DFT results

DFT-LDA predicts that LiAg2Ga in Fm-3m (on the lattice of LiAg2Al) has an electronic density of states near the Fermi level (within about 0.2 eV) of 0.259 states/eV per atom and an average Fermi velocity of 12.55 10⁵ m/s.
GFN1-xTB (tight binding) gives HfO8Ti3 in Cmmm, No. 65 (+0.5% biaxial strain in the (001) plane) an elastic strain energy of 0.367 meV atom⁻¹ and a half-trace of the in-plane stress tensor (compression negative) of 1.247 GPa.
PBE+U gives CaCrF5 in C2/c, No. 15 a volume of 14.8 A^3/atom. When it is measured, the volume is 14.11 Å³/atom (diffraction).
AM05 predicts that CoAlO3 in R-3 (at 6 GPa) has a volume of 8.4 A^3/atom.
GW (G0W0 from PBEsol) predicts that CdMgSSe in P3m1, No. 156 (+3.6% uniaxial strain along [11-20]) has a calculated bandgap of 2.68 eV.
r2SCAN+D3(BJ)-ATM gives shcherbinaite (O5V2) (at 0.5 GPa) a lowest optical phonon frequency at Γ (imaginary shown as negative) of 63.76 cm^-1, a mean electronic dielectric constant ε∞ of 5.210 and an orientationally averaged refractive index in the long-wavelength limit of 2.283. As measured, O5V2 (Pmmn) at ambient pressure has an electronic permittivity of 4 and a refractive index of 2.42.
SevenNet-0 (machine-learned potential) gives C2GaScZn in P-4m2, No. 115 a lowest optical phonon frequency at Γ (imaginary shown as negative) of 122.4 cm^-1.
PBE+D3(BJ) gives AgAuO in Cmme, No. 67 a calculated bandgap of 0.46 eV.